Calculated properties

According to r2SCAN, harmonic, triclinic Al2Cs2OSe3 (P-1, no. 2) has a lowest optical phonon at Γ (negative if imaginary) by r2SCAN of 9 cm⁻¹, a highest phonon at Γ without the LO shift by r2SCAN of 743 cm⁻¹, a lowest phonon among the waves that double the cell (negative if imaginary) by r2SCAN of 11 cm⁻¹, a most imaginary phonon (negative, or 0 if there is none) by r2SCAN of 0 cm⁻¹, a top of the phonon spectrum by r2SCAN of 748 cm⁻¹ and a mean phonon frequency by r2SCAN of 203 cm⁻¹.
According to r2SCAN, harmonic, monoclinic AuYLaLiO6 (P21, no. 4) (element: Au) has a lowest optical phonon at Γ (negative if imaginary) by r2SCAN of 76 cm⁻¹, a highest phonon at Γ without the LO shift by r2SCAN of 635 cm⁻¹, a lowest phonon among the waves that double the cell (negative if imaginary) by r2SCAN of 55 cm⁻¹, a most imaginary phonon (negative, or 0 if there is none) by r2SCAN of 0 cm⁻¹, a top of the phonon spectrum by r2SCAN of 665 cm⁻¹ and a mean phonon frequency by r2SCAN of 331 cm⁻¹.
At the r2SCAN, harmonic level, tetragonal LaC2 shows a lowest optical phonon at Γ (negative if imaginary) by r2SCAN of 282 cm⁻¹, a highest phonon at Γ without the LO shift by r2SCAN of 1690 cm⁻¹, a lowest phonon among the waves that double the cell (negative if imaginary) by r2SCAN of 84 cm⁻¹, a most imaginary phonon (negative, or 0 if there is none) by r2SCAN of 0 cm⁻¹, a top of the phonon spectrum by r2SCAN of 1690 cm⁻¹ and a mean phonon frequency by r2SCAN of 396 cm⁻¹.
At the r2SCAN, harmonic level, triclinic Zr2Hf2HgSr3O12 (P1, no. 1) (element: Hg) shows a lowest optical phonon at Γ (negative if imaginary) by r2SCAN of 37 cm⁻¹, a highest phonon at Γ without the LO shift by r2SCAN of 793 cm⁻¹, a lowest phonon among the waves that double the cell (negative if imaginary) by r2SCAN of 30 cm⁻¹, a most imaginary phonon (negative, or 0 if there is none) by r2SCAN of 0 cm⁻¹, a top of the phonon spectrum by r2SCAN of 793 cm⁻¹ and a mean phonon frequency by r2SCAN of 296 cm⁻¹.
According to r2SCAN, harmonic, tetragonal AlSi2C4P (I-42m, no. 121) has a lowest optical phonon at Γ (negative if imaginary) by r2SCAN of 364 cm⁻¹, a highest phonon at Γ without the LO shift by r2SCAN of 876 cm⁻¹, a lowest phonon among the waves that double the cell (negative if imaginary) by r2SCAN of 258 cm⁻¹, a most imaginary phonon (negative, or 0 if there is none) by r2SCAN of 0 cm⁻¹, a top of the phonon spectrum by r2SCAN of 972 cm⁻¹ and a mean phonon frequency by r2SCAN of 592 cm⁻¹.
According to r2SCAN, harmonic, AgCl (P63/mmc) has a lowest optical phonon at Γ (negative if imaginary) by r2SCAN of 52 cm⁻¹, a highest phonon at Γ without the LO shift by r2SCAN of 191 cm⁻¹, a lowest phonon among the waves that double the cell (negative if imaginary) by r2SCAN of 28 cm⁻¹, a most imaginary phonon (negative, or 0 if there is none) by r2SCAN of 0 cm⁻¹, a top of the phonon spectrum by r2SCAN of 198 cm⁻¹ and a mean phonon frequency by r2SCAN of 98 cm⁻¹. In the lab, AgCl (Fm-3m) shows a highest zone-centre phonon of 105 cm⁻¹ (290 K, far-infrared reflection).
According to r2SCAN, harmonic, Si3BAs5 (C2/m) has a lowest optical phonon at Γ (negative if imaginary) by r2SCAN of 46 cm⁻¹, a highest phonon at Γ without the LO shift by r2SCAN of 718 cm⁻¹, a lowest phonon among the waves that double the cell (negative if imaginary) by r2SCAN of 13 cm⁻¹, a most imaginary phonon (negative, or 0 if there is none) by r2SCAN of 0 cm⁻¹, a top of the phonon spectrum by r2SCAN of 720 cm⁻¹ and a mean phonon frequency by r2SCAN of 275 cm⁻¹.
At the r2SCAN, harmonic level, orthorhombic Be4PtPd (Pmn21, no. 31) (element: Be) shows a lowest optical phonon at Γ (negative if imaginary) by r2SCAN of 86 cm⁻¹, a highest phonon at Γ without the LO shift by r2SCAN of 571 cm⁻¹, a lowest phonon among the waves that double the cell (negative if imaginary) by r2SCAN of 61 cm⁻¹, a most imaginary phonon (negative, or 0 if there is none) by r2SCAN of 0 cm⁻¹, a top of the phonon spectrum by r2SCAN of 594 cm⁻¹ and a mean phonon frequency by r2SCAN of 333 cm⁻¹.
At the r2SCAN, harmonic level, rhombohedral Li4NaF5 (R-3m, no. 166) shows a lowest optical phonon at Γ (negative if imaginary) by r2SCAN of 106 cm⁻¹, a highest phonon at Γ without the LO shift by r2SCAN of 621 cm⁻¹, a lowest phonon among the waves that double the cell (negative if imaginary) by r2SCAN of 54 cm⁻¹, a most imaginary phonon (negative, or 0 if there is none) by r2SCAN of 0 cm⁻¹, a top of the phonon spectrum by r2SCAN of 628 cm⁻¹ and a mean phonon frequency by r2SCAN of 306 cm⁻¹.
According to r2SCAN+rVV10, harmonic, trigonal In4Te5 (P-3m1, no. 164) has a lowest optical phonon at Γ (negative if imaginary) by r2SCAN of 22 cm⁻¹, a highest phonon at Γ without the LO shift by r2SCAN of 157 cm⁻¹, a lowest phonon among the waves that double the cell (negative if imaginary) by r2SCAN of 9 cm⁻¹, a most imaginary phonon (negative, or 0 if there is none) by r2SCAN of 0 cm⁻¹, a top of the phonon spectrum by r2SCAN of 157 cm⁻¹ and a mean phonon frequency by r2SCAN of 92 cm⁻¹.
According to r2SCAN, harmonic, cubic MgK6Cl8 (Fm-3m, no. 225) has a lowest optical phonon at Γ (negative if imaginary) by r2SCAN of 60 cm⁻¹, a highest phonon at Γ without the LO shift by r2SCAN of 242 cm⁻¹, a lowest phonon among the waves that double the cell (negative if imaginary) by r2SCAN of 37 cm⁻¹, a most imaginary phonon (negative, or 0 if there is none) by r2SCAN of 0 cm⁻¹, a top of the phonon spectrum by r2SCAN of 273 cm⁻¹ and a mean phonon frequency by r2SCAN of 133 cm⁻¹.
According to r2SCAN, harmonic, trigonal Cu3Li4Ge2C6 (P321, no. 150) has a lowest optical phonon at Γ (negative if imaginary) by r2SCAN of 17 cm⁻¹, a highest phonon at Γ without the LO shift by r2SCAN of 1591 cm⁻¹, a lowest phonon among the waves that double the cell (negative if imaginary) by r2SCAN of 7 cm⁻¹, a most imaginary phonon (negative, or 0 if there is none) by r2SCAN of 0 cm⁻¹, a top of the phonon spectrum by r2SCAN of 1621 cm⁻¹ and a mean phonon frequency by r2SCAN of 494 cm⁻¹.
According to r2SCAN+rVV10, harmonic, orthorhombic Ba2Cs2SbP (Cmm2, no. 35) (element: Ba) has a lowest optical phonon at Γ (negative if imaginary) by r2SCAN of 7 cm⁻¹, a highest phonon at Γ without the LO shift by r2SCAN of 183 cm⁻¹, a lowest phonon among the waves that double the cell (negative if imaginary) by r2SCAN of 15 cm⁻¹, a most imaginary phonon (negative, or 0 if there is none) by r2SCAN of 0 cm⁻¹, a top of the phonon spectrum by r2SCAN of 198 cm⁻¹ and a mean phonon frequency by r2SCAN of 80 cm⁻¹.
At the r2SCAN, harmonic level, orthorhombic Be2B2O5 (Pna21, no. 33) shows a lowest optical phonon at Γ (negative if imaginary) by r2SCAN of 148 cm⁻¹, a highest phonon at Γ without the LO shift by r2SCAN of 1231 cm⁻¹, a lowest phonon among the waves that double the cell (negative if imaginary) by r2SCAN of 85 cm⁻¹, a most imaginary phonon (negative, or 0 if there is none) by r2SCAN of 0 cm⁻¹, a top of the phonon spectrum by r2SCAN of 1254 cm⁻¹ and a mean phonon frequency by r2SCAN of 686 cm⁻¹.
According to r2SCAN, harmonic, trigonal Be10O7N2 (P3m1, no. 156) has a lowest optical phonon at Γ (negative if imaginary) by r2SCAN of 111 cm⁻¹, a highest phonon at Γ without the LO shift by r2SCAN of 1128 cm⁻¹, a lowest phonon among the waves that double the cell (negative if imaginary) by r2SCAN of 57 cm⁻¹, a most imaginary phonon (negative, or 0 if there is none) by r2SCAN of 0 cm⁻¹, a top of the phonon spectrum by r2SCAN of 1249 cm⁻¹ and a mean phonon frequency by r2SCAN of 630 cm⁻¹.
At the r2SCAN, harmonic level, triclinic Nb2Be2O7 (P-1, no. 2) shows a lowest optical phonon at Γ (negative if imaginary) by r2SCAN of 145 cm⁻¹, a highest phonon at Γ without the LO shift by r2SCAN of 880 cm⁻¹, a lowest phonon among the waves that double the cell (negative if imaginary) by r2SCAN of 77 cm⁻¹, a most imaginary phonon (negative, or 0 if there is none) by r2SCAN of 0 cm⁻¹, a top of the phonon spectrum by r2SCAN of 1012 cm⁻¹ and a mean phonon frequency by r2SCAN of 453 cm⁻¹.
At the r2SCAN, harmonic level, orthorhombic Pt2B (Pnnm, no. 58) shows a lowest optical phonon at Γ (negative if imaginary) by r2SCAN of 69 cm⁻¹, a highest phonon at Γ without the LO shift by r2SCAN of 587 cm⁻¹, a lowest phonon among the waves that double the cell (negative if imaginary) by r2SCAN of 36 cm⁻¹, a most imaginary phonon (negative, or 0 if there is none) by r2SCAN of 0 cm⁻¹, a top of the phonon spectrum by r2SCAN of 651 cm⁻¹ and a mean phonon frequency by r2SCAN of 238 cm⁻¹.
At the r2SCAN, harmonic level, monoclinic Nb4Sr3O8Te (P21/m, no. 11) shows a lowest optical phonon at Γ (negative if imaginary) by r2SCAN of 31 cm⁻¹, a highest phonon at Γ without the LO shift by r2SCAN of 693 cm⁻¹, a lowest phonon among the waves that double the cell (negative if imaginary) by r2SCAN of 13 cm⁻¹, a most imaginary phonon (negative, or 0 if there is none) by r2SCAN of 0 cm⁻¹, a top of the phonon spectrum by r2SCAN of 694 cm⁻¹ and a mean phonon frequency by r2SCAN of 328 cm⁻¹.
At the r2SCAN, harmonic level, hexagonal Ta3Lu2N4 (P63/mmc, no. 194) shows a lowest optical phonon at Γ (negative if imaginary) by r2SCAN of 30 cm⁻¹, a highest phonon at Γ without the LO shift by r2SCAN of 655 cm⁻¹, a lowest phonon among the waves that double the cell (negative if imaginary) by r2SCAN of 19 cm⁻¹, a most imaginary phonon (negative, or 0 if there is none) by r2SCAN of 0 cm⁻¹, a top of the phonon spectrum by r2SCAN of 655 cm⁻¹ and a mean phonon frequency by r2SCAN of 324 cm⁻¹.
According to r2SCAN, harmonic, Au (P-3c1) has a lowest optical phonon at Γ (negative if imaginary) by r2SCAN of 9 cm⁻¹, a highest phonon at Γ without the LO shift by r2SCAN of 141 cm⁻¹, a lowest phonon among the waves that double the cell (negative if imaginary) by r2SCAN of 5 cm⁻¹, a most imaginary phonon (negative, or 0 if there is none) by r2SCAN of 0 cm⁻¹, a top of the phonon spectrum by r2SCAN of 147 cm⁻¹ and a mean phonon frequency by r2SCAN of 83 cm⁻¹.
According to r2SCAN, harmonic, orthorhombic BiSnCs (Pnma, no. 62) has a lowest optical phonon at Γ (negative if imaginary) by r2SCAN of 13 cm⁻¹, a highest phonon at Γ without the LO shift by r2SCAN of 184 cm⁻¹, a lowest phonon among the waves that double the cell (negative if imaginary) by r2SCAN of 8 cm⁻¹, a most imaginary phonon (negative, or 0 if there is none) by r2SCAN of 0 cm⁻¹, a top of the phonon spectrum by r2SCAN of 184 cm⁻¹ and a mean phonon frequency by r2SCAN of 68 cm⁻¹.
At the r2SCAN+rVV10, harmonic level, rhombohedral Ni2TeS3 (R-3m, no. 166) shows a lowest optical phonon at Γ (negative if imaginary) by r2SCAN of 94 cm⁻¹, a highest phonon at Γ without the LO shift by r2SCAN of 363 cm⁻¹, a lowest phonon among the waves that double the cell (negative if imaginary) by r2SCAN of 36 cm⁻¹, a most imaginary phonon (negative, or 0 if there is none) by r2SCAN of 0 cm⁻¹, a top of the phonon spectrum by r2SCAN of 364 cm⁻¹ and a mean phonon frequency by r2SCAN of 223 cm⁻¹.
At the r2SCAN+rVV10, harmonic level, trigonal ScAgS2 (P-3m1, no. 164) (element: Ag) shows a lowest optical phonon at Γ (negative if imaginary) by r2SCAN of 49 cm⁻¹, a highest phonon at Γ without the LO shift by r2SCAN of 326 cm⁻¹, a lowest phonon among the waves that double the cell (negative if imaginary) by r2SCAN of 33 cm⁻¹, a most imaginary phonon (negative, or 0 if there is none) by r2SCAN of 0 cm⁻¹, a top of the phonon spectrum by r2SCAN of 383 cm⁻¹ and a mean phonon frequency by r2SCAN of 184 cm⁻¹.
According to r2SCAN+rVV10, harmonic, hexagonal BeZr2GeTe (P-6m2, no. 187) (element: Ge) has a lowest optical phonon at Γ (negative if imaginary) by r2SCAN of 136 cm⁻¹, a highest phonon at Γ without the LO shift by r2SCAN of 602 cm⁻¹, a lowest phonon among the waves that double the cell (negative if imaginary) by r2SCAN of 84 cm⁻¹, a most imaginary phonon (negative, or 0 if there is none) by r2SCAN of 0 cm⁻¹, a top of the phonon spectrum by r2SCAN of 636 cm⁻¹ and a mean phonon frequency by r2SCAN of 240 cm⁻¹.